Simulation summary

## SSb2Se2 (#58)
DFT-PBEsol results
isotropic shear modulus μ (Hill approximation): 21.82 GPa
aggregate Young's modulus Y (VRH): 55.53 GPa
highest Γ-point phonon frequency of the simulation cell: 246.5 cm^-1
ν_VRH: 0.272
speed of sound (longitudinal, polycrystalline): 3.559 km s⁻¹
speed of sound (shear waves, polycrystal): 1.991 km s⁻¹

## AuCu (R-3m)
r2SCAN+D3(BJ)-ATM results
cell volume per atom: 15 Å3/atom
observed: AuCu (P4/mmm): volume 14.39 Å³/atom (diffraction)

## KLaSi2O6 (Fm-3m)
PBEsol+U results
remark: doubtful
hole eff. mass (directional harmonic avg.): 0.965 m_e

## ordered ZnS0.6Se0.2Te0.2 (#160), +3% biaxial strain in the (10-10) plane, other dimensions held
DFT-PBEsol results
wavenumber of the lowest-lying optical phonon at the Brillouin zone centre (negative if imaginary): 37.22 cm^-1

## Ti3NbB4 (Cm)
SevenNet-l3i5 (machine-learned potential) results
cell volume per atom: 11 Å3/atom

## TaTiMo2 intermetallic (#12)
SevenNet-0 (machine-learned potential) results
wavenumber of the lowest-lying optical phonon at the Brillouin zone centre (negative if imaginary): 78.17 cm^-1

## Ti3Te5Se (R3)
r2SCAN+rVV10 results
heat of formation: -0.9 eV/atom

## copper zinc tin sulphide (#121)
r2SCAN+D3(BJ)-ATM results
cell volume per atom: 20 Å3/atom
observed: Cu2ZnSnS4 (I-4): volume 20.02 Å³/atom (293 K, diffraction)